crystal & space group & system & functional & remark & result & observed \\
\hline
Fe5B6 & Cmmm & (010) surface, ending in half a plane of Fe over B & DFT-r2SCAN & - & surface energy 2.19 J/m2 & - \\
ordered Hf0.5Zr0.5O2 & Pc & hafnium–oxygen divacancy (V_Hf–V_O), ordered arrangement of the alloy atoms & DFT-r2SCAN & v_Hf can rearrange into a lower defect & binding energy (positive if they attract) (v_Hf(-4) + v_O(+2) → v_Hf–v_O(-2)) 2.94 eV; binding energy (positive if they attract) (v_Hf(-4) + v_O(+1) → v_Hf–v_O(-3)) 1.75 eV & - \\
Cu₆Zn₃As₄S₁₂ & R3, rhombohedral & praseodymium-for-copper substitution, 9b site (0.05, 0.17, 0.68), under growth conditions most favorable to the defect & r2SCAN with HSE06 band edges & further charges may be stable & formation energy with Fermi level in mid gap 2.58 eV & - \\
SmCo2In & Pmma & neutral Sm vacancy (V_Sm), Sm-rich conditions & DFT-r2SCAN & - & unrelaxed formation energy 2.88 eV; change of net moment without 4f moments 0.4 μB & - \\
4H-SiC & - & P hopping between interstitial positions, q=+3 & RPA+ on r2SCAN's orbitals & this method missed its lab check & migration barrier (within the (0 0 1) plane) 1.51 eV & - \\
Rb4Th2(P2Se6)3 & P-1 & I replacing Se (I_Se), Wyckoff site 2i, x = 0.27, y = 0.03, z = 0.98 & r2SCAN+rVV10 with HSE06 band edges & further charges may be stable & emission width at 300 K (hole capture at charge -1) 0.39 eV & - \\
rhombohedral AgBiSe2 & R-3m & F replacing Se (F_Se), under the most favorable growth conditions for the defect & r2SCAN with HSE06 band edges & - & formation energy with Fermi level in mid gap 0.90 eV & - \\
orthorhombic GeS & Pnma & (100) surface, ending in Ge over S, from the bulk band edges & r2SCAN+rVV10 & - & electron affinity 3.68 eV & GeS (Pnma): electron affinity = 4.11 eV (photoemission ionisation energy minus band gap) \\
NiNb3S6 & P6_322 & neutral S vacancy (V_S), S-rich conditions & DFT-r2SCAN & - & defect formation energy 3.40 eV & - \\
Gd3BiO7(001) slab & P-1 & outermost layer half a plane of Bi, subsurface 2 O & DFT-r2SCAN & - & moment within spheres of topmost atoms (Gd) 6.78 μB & - \\
EuRu2Si2(103) slab & I4/mmm & outermost layer Ru, subsurface Si & DFT-r2SCAN & - & outer atoms move out from slab middle (Ru) -0.13 Å & - \\
CsCl-type RhIn & Pm-3m & neutral In vacancy, In-rich & DFT-r2SCAN & - & defect formation energy 1.60 eV & - \\
LiWSbO6(110) slab & Pbcn & outermost layer LiO, subsurface O & DFT-r2SCAN & - & filled surface states above valence top 0.31 eV; empty surface states below conduction bottom 0.15 eV; tensile surface stress averaged over directions -1.6 N/m & - \\
Y3Al5O12 garnet & - & Zr replacing Al (Zr_Al), site 16a: 0 0 0 & r2SCAN with HSE06 band edges & further charges may be stable & unpaired electrons (charge +1) 0.00; unpaired electrons (charge 0) 1 & - \\
K2NaNiF6(100) slab & I4/mmm & outermost layer 2 F, subsurface K2NaNiF2, from the bulk band edges & DFT-HSE06 & - & electron affinity 5.63 eV & - \\
orpiment (As2S3) & - & Mg replacing As (Mg_As), Wyckoff 4e, fractional coordinates (0.1, 0.31, 0.23), defect formation energy minimized over allowed chemical potentials & r2SCAN+rVV10 with HSE06 band edges & - & formation energy with Fermi level at valence band top (charge +3) 0.22 eV; formation energy with Fermi level at valence band top (charge +2) 0.60 eV; formation energy with Fermi level at valence band top (charge +1) 0.76 eV; formation energy with Fermi level at valence band top (charge -1) 2.68 eV & - \\
SrSnSi3O9 & P-6c2 & Si vacancy & r2SCAN with HSE06 band edges & - & zero phonon line (electron capture at charge 0) 3.06 eV; relaxation energy (electron capture at charge 0) 3.25 eV & - \\
Mg2TaN3(100) slab & Cmc2_1 & outermost layer Mg, subsurface N & DFT-r2SCAN & - & tensile surface stress averaged over directions -0.3 N/m & - \\
PbFCl-type NdOCl & - & iron at the neodymium position & DFT-HSE06 & 4f levels left out & transition level above valence band (+1/0) 1.57 eV; transition level below conduction band (+1/0) 4.50 eV; transition level above valence band (0/-1) 2.46 eV; transition level below conduction band (0/-1) 3.60 eV; transition level above valence band (-1/-2) 6.03 eV; transition level below conduction band (-1/-2) 0.03 eV & - \\
Cs2TeI6 & Fm-3m & I vacancy & r2SCAN+rVV10 with HSE06 band edges & - & zero phonon line (electron capture at charge +1) 0.92 eV; relaxation energy (electron capture at charge +1) 0.65 eV; mean phonon energy (electron capture at charge +1) 18 meV; lower bound on the Huang Rhys factor (electron capture at charge +1) 36.6; classical barrier to nonradiative capture (electron capture at charge +1) 0.03 eV & - \\
MgScGaO4 & Imma & Zn on Ga's site, in the growth that favours it most & r2SCAN with HSE06 band edges & further charges may be stable & formation energy with Fermi level at valence band top (charge +1) 2.68 eV; formation energy with Fermi level at valence band top (charge 0) 2.00 eV; formation energy with Fermi level at valence band top (charge -1) 2.75 eV & - \\
HP2-SiS2 & - & N replacing S (N_S), Wyckoff 4e, fractional coordinates (0.41, 0.14, 0.58), defect formation energy minimized over allowed chemical potentials & r2SCAN with HSE06 band edges & - & formation energy with Fermi level in mid gap 1.80 eV & - \\
(NbxV1−x)2CAs (x = 0.75) & P6_3/mmc & statistically disordered mixed crystal & DFT-r2SCAN & - & mean nearest neighbour distances (Nb–C) 2.22 Å; mean nearest neighbour distances (V–C) 2.12 Å & - \\
C & Fd-3m & pair made of substitutional Be and substitutional S (Be_C–S_C) & DFT-HSE06 & shallow levels aren't counted & highest stable charge 0 e; lowest stable charge -1 e & - \\
HfS0.481Se1.519 & P-3m1 & random alloy & r2SCAN+rVV10 & - & mean nearest neighbour distances (Hf–S) 2.54 Å; mean nearest neighbour distances (Hf–Se) 2.67 Å & - \\
BaCu2SnSeS3(110) slab & P1 & outermost layer SeS, subsurface Cu, from the bulk band edges & DFT-HSE06 & - & electron affinity 3.90 eV & - \\
BiSbO3(100) slab & Pnnm & outermost layer Bi, subsurface Sb, from the bulk band edges & r2SCAN+rVV10 & - & electron affinity 1.87 eV & - \\
FeCo2B & Pnma & neutral Fe vacancy, Fe-rich & DFT-r2SCAN & - & defect formation energy 1.76 eV & - \\
CaAgSbTe3 & P2_1/m & interstitial H (H_i), under the most favorable growth conditions for the defect & r2SCAN+rVV10 with HSE06 band edges & - & formation energy with Fermi level in mid gap 1.62 eV & - \\
AgCuHgGeS4 & I-4 & Cu vacancy (V_Cu), under the most favorable growth conditions for the defect & r2SCAN with HSE06 band edges & - & formation energy with Fermi level at valence band top (charge 0) 0.92 eV; formation energy with Fermi level at valence band top (charge -1) 0.96 eV & - \\
BiIrS & P213 & F on S's site, in the growth that favours it most & r2SCAN with HSE06 band edges & - & formation energy with Fermi level in mid gap 2.12 eV & - \\
Zn4P6ON12 & I-43m & O vacancy (V_O) & r2SCAN with HSE06 band edges & further charges may be stable & zero phonon line (electron capture at charge +2) 2.70 eV; relaxation energy (electron capture at charge +2) 1.55 eV; mean phonon energy (electron capture at charge +2) 30 meV; lower bound on the Huang Rhys factor (electron capture at charge +2) 51.7; classical barrier to nonradiative capture (electron capture at charge +2) 0.21 eV; emission peak if radiative (electron capture at charge +2) 1.15 eV & - \\